orthorhombic PtCoRhTa (space group Pmmm), +1% uniaxial deformation along [001], cell otherwise fixed by PBEsol → net magnetization 0.18 μ_B/atom
rhombohedral TlHoSe2 (space group R-3m) by r²SCAN+SOC → net magnetization 0.98 μ_B/atom
cubic Au2MnLi (space group Fm-3m), tetrahedral magnetic structure by WC → net magnetization 0.00 μ_B/atom
orthorhombic Ni3SrO4 (space group Cmmm), constrained to the SrCu3O4 lattice by r2SCAN → net magnetization 0.25 μ_B/atom
orthorhombic Ni4FePt (space group Pmmm) by PBEsol → net magnetization 0.92 μ_B/atom
orthorhombic CuCoCa2O4 (space group Immm), Immm-ordered, unlike-pair fraction 50% by BEEF-vdW → net magnetization 0.29 μ_B/atom
trigonal CuCoAgIr (space group P3m1) by revTPSS → net magnetization 0.61 μ_B/atom
tetragonal Zn2Fe4HfGe (space group P4/mmm) by r2SCAN → net magnetization 0.97 μ_B/atom
Rh2CoPtAl4 (space group R-3m), +1% biaxial strain in the (0001) plane by HISS → net magnetization 0.23 μ_B/atom
cubic IrFe4Ti (space group F-43m), under uniaxial strain of +1.2% in the [001] direction by vdW-DF-cx → net magnetization 1.12 μ_B/atom
MgV2O4 (space group I41/amd), at 2.5 GPa by N12 → net magnetization 0.00 μ_B/atom
orthorhombic Co4SiGe (space group Pmc21), constrained to the Ru4SiGe lattice by HSE06 → net magnetization 1.08 μ_B/atom
IrCo6Ni5 (space group Cmmm), +4.5% uniaxial strain along [001] by HISS (remark: doubtful: the run may have ended in a false, metastable or unconverged electronic or spin state) → net magnetization 1.38 μ_B/atom
rhombohedral Fe3VZr2 (space group R-3m), parallel (FM) spin order by PBEsol+SOC → net magnetization 0.28 μ_B/atom
trigonal Ag3Pt4Ir (space group P3m1) by r2SCAN (remark: doubtful) → net magnetization 0.14 μ_B/atom
tetragonal FeSbO4 (iron antimonate) (space group I41md) by TPSS → net magnetization 0.50 μ_B/atom
orthorhombic Os2FeZrB2 (space group Cmmm), 120° spin spiral by PBEsol → net magnetization 0.00 μ_B/atom
monoclinic Ru5Fe3 (space group P2/m) by HSE06 → net magnetization 0.24 μ_B/atom
CoPd2 (space group Cmcm) by LDA → net magnetization 0.85 μ_B/atom
triclinic Ni2Pt3Fe (space group P-1), C2/m ordered phase by HSE06 → net magnetization 1.10 μ_B/atom
tetragonal MnLi2Cl4 (space group I-4), parallel (FM) spin order by HSE06 → net magnetization 0.71 μ_B/atom
rhombohedral Cr2Te3 (chromium(III) telluride) (space group R-3), constrained to the Ti2Te3 lattice by PBEsol → net magnetization 1.21 μ_B/atom [expt.: unstrained CrTe1.5 (alloy, P-31c): saturation moment per atom = 0.72 μB (5 K, magnetisation isotherm)]
tetragonal GaFe4 (space group I4/m) by r2SCAN → net magnetization 2.00 μ_B/atom
RhCo3 (space group P-6m2) by rVV10 → net magnetization 1.42 μ_B/atom